DFT-PBE gives AlGaAs2 (P3m1) a shear modulus (Hill average) of 39.21 GPa, a Young's modulus (Hill average) of 97.68 GPa, an elastic constant C11 of 121.9 GPa, an elastic constant C12 of 41.26 GPa and an elastic constant C13 of 27.40 GPa.

PET-OMat-S (machine-learned potential) gives Pd3CoSi8 (R-3m) (remark: doubtful: it relaxed to a cell whose proportions differ from the given one's by over 8%) a shear modulus (Hill average) of 38.93 GPa, a Young's modulus (Hill average) of 106.3 GPa, an elastic constant C11 of 192.0 GPa, an elastic constant C12 of 105.0 GPa, an elastic constant C13 of 102.2 GPa and an elastic constant C33 of 183.8 GPa.

GFN1-xTB (tight binding) predicts that rock-salt InN (Fm-3m) has a shear modulus (Hill average) of 73.59 GPa, a Young's modulus (Hill average) of 185.1 GPa, an elastic constant C11 of 294.6 GPa, an elastic constant C12 of 43.31 GPa and an elastic constant C44 of 50.65 GPa.

CHGNet 0.3.0 (machine-learned potential) gives cubic caesium germanium bromide (Pm-3m) a shear modulus (Hill average) of 6.01 GPa, a Young's modulus (Hill average) of 16.45 GPa, an elastic constant C11 of 27.95 GPa, an elastic constant C12 of 17.08 GPa, an elastic constant C44 of 6.43 GPa and a Poisson's ratio (Hill average) of 0.368.

DFT-PBEsol predicts that AlInCu2O4 (P2/m) has a shear modulus (Hill average) of 54.72 GPa, a Young's modulus (Hill average) of 146.9 GPa and a hole mass (harmonic mean over directions) of 1.097 m_e.

PET-OMAD-S (machine-learned potential) predicts that Ta4Si3Ge (Cmmm) has a shear modulus (Hill average) of 63.23 GPa and a Young's modulus (Hill average) of 169.8 GPa.

MACE-MPA-0 (machine-learned potential) gives MnCrO4 (Cmmm) a shear modulus (Hill average) of 89.55 GPa and a Young's modulus (Hill average) of 234.7 GPa.

DFT-PBE gives titanium(IV) oxide (P42/mnm) (with the lattice vectors of SnO2) a shear modulus (Hill average) of 65.65 GPa, a Young's modulus (Hill average) of 152.1 GPa, an elastic constant C11 of 116.5 GPa, an elastic constant C12 of 9.33 GPa and an elastic constant C13 of 76.52 GPa. Experimentally, unstrained TiO2 (rutile, P42/mnm) has a shear modulus of 109.48 GPa (single crystal, 298 K, Hill average from single-crystal constants, Brillouin scattering), a Young's modulus of 290 GPa, a C11 of 267.4 GPa (single crystal), a C12 of 180.8 GPa (single crystal) and a C13 of 149.57 GPa (single crystal, 298 K).

PET-OMat-S (machine-learned potential) predicts that BAlAsSb (R3m) has a shear modulus (Hill average) of 50.52 GPa, a Young's modulus (Hill average) of 124.1 GPa, an elastic constant C11 of 146.5 GPa, an elastic constant C12 of 39.86 GPa, an elastic constant C13 of 34.20 GPa and an elastic constant C33 of 177.7 GPa.

DFT-r2SCAN predicts that Pb3STe2 (P-3m1) has a shear modulus (Hill average) of 27.06 GPa, a Young's modulus (Hill average) of 67.99 GPa, an elastic constant C11 of 80.47 GPa, an elastic constant C12 of 24.92 GPa and an elastic constant C13 of 35.11 GPa.

DFT-PBEsol gives anhydrous magnesium chloride (Pnnm) a shear modulus (Hill average) of 22.47 GPa, a Young's modulus (Hill average) of 56.13 GPa, a Poisson's ratio (Hill average) of 0.249, a longitudinal speed of sound in a polycrystal of 5.210 km/s and a transverse speed of sound in a polycrystal of 3.011 km/s.

DFT (LDA) gives β-Si3N4 (P63/m) (started as P63/m) a shear modulus (Hill average) of 120.5 GPa, a Young's modulus (Hill average) of 311.0 GPa, an elastic constant C11 of 416.9 GPa, an elastic constant C12 of 195.1 GPa and an elastic constant C13 of 111.2 GPa. When it is measured, the shear modulus is 120 GPa (β, ceramic, sintered with 2 wt% Al2O3 and 6 wt% Y2O3, over 99.5% dense), the Young's modulus is 310 GPa (ceramic, hot-pressed, >95% Si3N4), the C11 is 438 GPa (β, gas-pressure sintered polycrystal, single-crystal constants derived from X-ray elastic constants via Kröner model, X-ray diffraction), the C12 is 195 GPa (single crystal, Brillouin scattering) and the C13 is 127 GPa (single crystal, Brillouin scattering).

PET-OMat-S (machine-learned potential) predicts that trimanganese tellurate (R3) has a shear modulus (Hill average) of 49.11 GPa, a Young's modulus (Hill average) of 130.7 GPa, an elastic constant C11 of 226.9 GPa, an elastic constant C12 of 119.2 GPa, an elastic constant C13 of 80.53 GPa and an elastic constant C33 of 169.3 GPa.

PET-MAD-S 1.6 (machine-learned potential) gives Hf2Si3C5 (R3m) a shear modulus (Hill average) of 74.72 GPa, a Young's modulus (Hill average) of 196.0 GPa, an elastic constant C11 of 325.0 GPa, an elastic constant C12 of 88.34 GPa, an elastic constant C13 of 94.45 GPa and an elastic constant C33 of 357.0 GPa.

CHGNet 0.3.0 (machine-learned potential) gives InScO3 (R3c) a shear modulus (Hill average) of 54.33 GPa, a Young's modulus (Hill average) of 144.3 GPa, an elastic constant C11 of 229.1 GPa, an elastic constant C12 of 119.1 GPa, an elastic constant C13 of 100.3 GPa and an elastic constant C33 of 177.1 GPa.

PET-OMat-S (machine-learned potential) gives MnP-type platinum monosilicide a shear modulus (Hill average) of 61.25 GPa and a Young's modulus (Hill average) of 164.7 GPa.

DFT (LDA) gives fluorite-type tin(IV) oxide (Fm-3m) a shear modulus (Hill average) of 70.81 GPa, a Young's modulus (Hill average) of 192.3 GPa, an elastic constant C11 of 538.8 GPa, an elastic constant C12 of 68.87 GPa and an elastic constant C44 of 21.97 GPa. As measured, SnO2 (P42/mnm) has a shear modulus of 101.8 GPa (single crystal, average of measured elastic constants) and a Young's modulus of 262 GPa (single crystal, Voigt-Reuss-Hill average of ultrasonic elastic constants).

PET-OMat-S+D3(BJ) (machine-learned potential) gives InGaAlSb3 (Cm) a shear modulus (Hill average) of 23.64 GPa and a Young's modulus (Hill average) of 60.76 GPa.

MACE-MPA-0 (machine-learned potential) gives InSc2AlN4 (I4/mmm) a shear modulus (Hill average) of 129.9 GPa, a Young's modulus (Hill average) of 321.1 GPa, an elastic constant C11 of 337.8 GPa, an elastic constant C12 of 128.4 GPa, an elastic constant C13 of 135.0 GPa and an elastic constant C33 of 352.2 GPa.

PBE+D3(BJ) predicts that rock-salt rubidium chloride has a shear modulus (Hill average) of 8.22 GPa, a Young's modulus (Hill average) of 21.16 GPa, an elastic constant C11 of 40.58 GPa, an elastic constant C12 of 4.59 GPa and an elastic constant C44 of 4.56 GPa. In the lab, RbCl (Fm-3m) shows a shear modulus of 7.5 GPa (cubic, polycrystal, 293 K), a Young's modulus of 19 GPa (polycrystal, 298 K), a C11 of 36.3 GPa (295 K), a C12 of 6.09 GPa (single crystal, 259 K) and a C44 of 4.7 GPa (cubic, 298 K).

DFT (LDA) predicts that SnPbSSe (R3m) has a shear modulus (Hill average) of 36.08 GPa, a Young's modulus (Hill average) of 90.53 GPa, an elastic constant C11 of 106.9 GPa, an elastic constant C12 of 30.96 GPa, an elastic constant C13 of 46.68 GPa and an elastic constant C33 of 90.70 GPa.

BLYP predicts that hawleyite (cadmium(II) sulfide) has a shear modulus (Hill average) of 17.71 GPa, a Young's modulus (Hill average) of 47.13 GPa, an elastic constant C11 of 60.21 GPa, an elastic constant C12 of 39.51 GPa and an elastic constant C44 of 25.37 GPa. As measured, CdS (P63mc) has a Young's modulus of 42 GPa. As measured, CdS (hexagonal, P63mc) has a shear modulus of 15 GPa (polycrystal, 293 K).

PET-OMAD-S (machine-learned potential) gives YVAl6 (Cmmm) (Amm2 order with 80% unlike pairs) a shear modulus (Hill average) of 62.83 GPa, a Young's modulus (Hill average) of 154.1 GPa, a highest zone-centre vibration of the computed cell of 367.5 cm⁻¹, an energy relative to the I4mm order of 27.84 meV/atom, a Poisson's ratio (Hill average) of 0.227 and a longitudinal speed of sound in a polycrystal of 6.875 km/s.

GFN1-xTB (tight binding) gives 2H-aluminum monophosphide a shear modulus (Hill average) of 36.90 GPa, a Young's modulus (Hill average) of 93.64 GPa, an elastic constant C11 of 120.9 GPa, an elastic constant C12 of 46.93 GPa, an elastic constant C13 of 33.10 GPa and an elastic constant C33 of 139.4 GPa.